DFT results

According to HSE06, delafossite CoO2Pd (biaxial ε∥ = -1.6%, (10-10) plane) has a computed band gap of 0.0 eV. Experimentally, unstrained CoO2Pd (delafossite, R-3m) has a band gap of 0 eV (metallic, no gap).
At the DD-RSH-CAM level, MgZn2O3 (space group I4/mmm) (+0.75% biaxial strain in the (001) plane) shows a computed band gap of 4.7 eV. Experimentally, MgZn2O3 (alloy, P63mc) has a band gap of 3.99 eV (film, optical transmission).
At the r2SCAN+D4 level, AgLiO2 (space group C2/c) shows a computed band gap of 1.2 eV.
At the DD-r2SCANH level, CuGa2LiS2Se2 (space group C2) shows a computed band gap of 2.3 eV.
At the PBEsol level, As2Ca2Sr (space group P-3m1) (biaxial ε∥ = -1.2%, (0001) plane) shows a computed band gap of 1.5 eV.
At the r2SCAN+SOC level, CrHf2N6TiZr2 (space group C2) (remark: not the ground state) shows a computed band gap of 0.0 eV.
According to HSE06, InN3Sc2 (space group Immm) has a computed band gap of 2.3 eV.
At the HSE06+D3(BJ) level, AlSe3Sn (space group P-31m) shows a computed band gap of 1.0 eV.
According to HSE06, AsNb2P5Ta2V2 (space group Cm) has a computed band gap of 0.0 eV.
At the HSE06 level, Cu2LaMg (space group R-3m) shows a computed band gap of 0.0 eV.
According to DD-r2SCANH, tellurium(IV) oxide (space group C2) (pressure: 4.5 GPa) has a computed band gap of 4.2 eV. Experiment gives TeO2 (amorphous) at ambient pressure an optical gap of 3.44 eV.
According to rMS-RPBEl, CCrV (space group P3m1) has a computed band gap of 0.0 eV.
At the r²SCAN level, Cd2InO8Sc3 (space group R-3m) (biaxial ε∥ = -3.6%, (0001) plane) shows a computed band gap of 3.0 eV.
According to HSE06, AsB3In2P4 (space group R3m) (remark: doubtful) has a computed band gap of 0.3 eV.
According to HSE06, NbVO5 (space group Pmn21) (+2.4% biaxial strain in the (001) plane) has a computed band gap of 3.3 eV.
At the LMBJ level, lunar caustic (space group R-3c) shows a computed band gap of 3.0 eV.
According to HSE12, columbium carbide (space group P-62m) has a computed band gap of 0.0 eV. When NbC (NaCl type, Fm-3m) is measured, the band gap is 0 eV (a metal, no gap).
According to r²SCAN, zinc-blende magnesium monosulfide has a computed band gap of 4.2 eV.
According to DSH, OSe3Sr4 (space group P4/mmm) has a computed band gap of 3.5 eV.
At the HISS level, Be2Cd2MgTe5 (space group I-4m2) shows a computed band gap of 2.8 eV.
At the HISS+SOC level, BaPdZn2 (space group R-3m) shows a computed band gap of 0.0 eV.
At the HSE12 level, As2GaIn2Sb (space group P3m1) (+1.6% axial strain in the [0001] direction) shows a computed band gap of 0.0 eV.
According to DD-r2SCANH, Al5As5InP (space group Pmm2) (pressure: 4 GPa) has a computed band gap of 2.0 eV.
At the r2SCAN+D3(BJ) level, H3Na2Rb (space group Immm) (fixed CsNa2H3 cell) shows a computed band gap of 3.4 eV.
According to HSE06, Pd3Ag (space group Pm-3m) (-1.5% biaxial strain in the (001) plane) has a computed band gap of 0.0 eV.
At the HSE12s+SOC level, LiNi (space group Pm-3m) shows a computed band gap of 0.0 eV.
According to LDA, GeMgO8P2 (space group C2/m) (+1% axial strain in the [001] direction) has a computed band gap of 3.5 eV.
According to WC, MoRh2Zn (space group I4/mmm) (fixed TaRh2Zn cell) has a computed band gap of 0.0 eV.
At the HSE06 level, caesium auride (space group Fm-3m) shows a computed band gap of 2.6 eV. When CsAu (Pm-3m) is measured, the band gap is 2.5 eV.
According to r2SCAN0+SOC, As4Ga7PSb2 (space group R3m) has a computed band gap of 1.0 eV.
According to B3PW91, Sn2SrTe3 (space group P-3m1) has a computed band gap of 1.5 eV.
At the HISS level, Nb11Os (space group Immm) shows a computed band gap of 0.0 eV.